Calculated properties

[DFT-PBEsol] ZrTiC2 (P4/mmm), 1 + 1 superlattice: resistivity from phonons at 300 K (in the basal plane) = 20.91 μΩ cm, resistivity from phonons at 300 K (along c) = 20.58 μΩ cm, electron-phonon coupling constant λ = 0.239, electrons' mean free path at 300 K = 14.39 nm
[LDA (VWN)] Ti2InN (titanium indium nitride) (No. 194): density of states within about 0.2 eV of the Fermi level = 0.563 states/eV per atom
[DFT-PBEsol] B1 potassium chloride: lattice constant a = 6.247 Å, density = 2.031 g/cm³, mean distance to the nearest neighbour = 3.124 Å, mean distance from K to its 6 nearest neighbours = 3.124 Å; vs measured: a = 6.293 Å (powder XRD), density 1.98 g/cm³ (sylvine)
[PET-OMat-S (machine-learned potential)] HfNiGe (hafnium nickel germanide) (No. 216): longitudinal speed of sound in a polycrystal = 4.970 km/s, transverse speed of sound in a polycrystal = 2.862 km/s, elastic Debye temperature = 370.6 K
[DFT-PBEsol] rock-salt lead(II) selenide (No. 225): shear modulus (Hill average) = 30.47 GPa, Young's modulus (Hill average) = 76.95 GPa, elastic constant C11 = 139.1 GPa, elastic constant C12 = 11.55 GPa, elastic constant C44 = 17.65 GPa; vs measured: shear modulus 25.3 GPa (rock salt, ultrasonic sound velocity), Young's modulus 64.3 GPa (polycrystal, PECS sintered, resonant ultrasound spectroscopy), C11 123.7 GPa (300 K), C12 19 GPa (300 K), C44 16.42 GPa (rock salt, 195.8 K)
[DFT (LDA)] Sr4SO3 (No. 221): formation energy = -2.83 eV/atom
[DFT-PBE] TaRuNiAl (P4mm): density of states within about 0.2 eV of the Fermi level = 0.821 states/eV per atom, mean Fermi velocity = 3.486 10⁵ m/s
[GFN1-xTB (tight binding)] zinc-blende gallium(III) arsenide (No. 216), at 2 gigapascals: volume = 23.2 Å³/atom; vs measured: GaAs (F-43m) at ambient pressure: volume 22.59 Å³/atom (diffraction)